First-principles data

Experiment gives HgF (I4/mmm) a volume of 18.25 Å³/atom (diffraction).
Q: What does r²SCAN+D3(BJ) give for HgF in I4/mmm?
A: The volume is 18.0 Å³/atom.

Task: estimate the DFT (PBEsol) result for NaScZr2O6 in P4/mmm.
Answer: calculated smallest direct gap 2.004 eV

Task: estimate the SevenNet-l3i5 (machine-learned potential) result for Sc4InN5 in C2/m (+2% biaxial strain in the (001) plane).
Answer: volume 12.1 Å³/atom

Q: What does DFT (PBE) give for Sn2GeSiO8 in P1, triclinic?
A: The calculated band gap is 1.72 eV.

Q: What does DFT (r2SCAN) give for Cr3NiC4 in Pmmm, orthorhombic?
A: The density of states within about 0.2 eV of the Fermi level is 0.364 states/eV per atom, the spin polarisation near the Fermi level is 42.16 % and the largest spin moment on one atom is 1.811 μB.

As measured, In0.5Al0.5N (alloy, wurtzite, P63mc) has an optical gap of 2.56 eV (film, sputtered on sapphire, degenerate n-type 10^20-10^21 cm-3, Burstein-Moss shifted).
Q: What does DFT (LDA) give for ordered In0.5Al0.5N in P3m1, trigonal?
A: The calculated smallest direct gap is 0.718 eV.

Task: estimate the DFT (PBEsol) result for AlInPt in F-43m, cubic.
Answer: formation energy -0.60 eV/atom

Q: What does PET-MAD-S 1.6 (machine-learned potential) give for ZnBeSeTe in P3m1, trigonal?
A: The bulk modulus is 56 GPa.

Q: What does r²SCAN+D3(BJ) give for S (sulphur) in P3_221, trigonal (+0.75% (0001) biaxial strain)?
A: The hole mass (harmonic mean over directions) is 1.492 m_e, the energy relative to the unstrained cell is 0.069 meV/atom and the mean in-plane stress, positive in tension is 0.181 GPa.

Q: What does PET-MAD-S 1.6+D3(BJ) (machine-learned potential) give for Bi3Te2Se in P3m1, trigonal?
A: The bulk modulus is 31 GPa.

Q: What does SCAN give for GeCuPF in P4/mmm, tetragonal?
A: The density of states within about 0.2 eV of the Fermi level is 0.148 states/eV per atom.

Task: estimate the MACE-MPA-0 (machine-learned potential) result for Pt3Cu in Pmmm (-1.2% uniaxial strain along [001]).
Answer: energy relative to the unstrained cell 1.452 meV/atom and uniaxial stress, positive in tension -2.705 GPa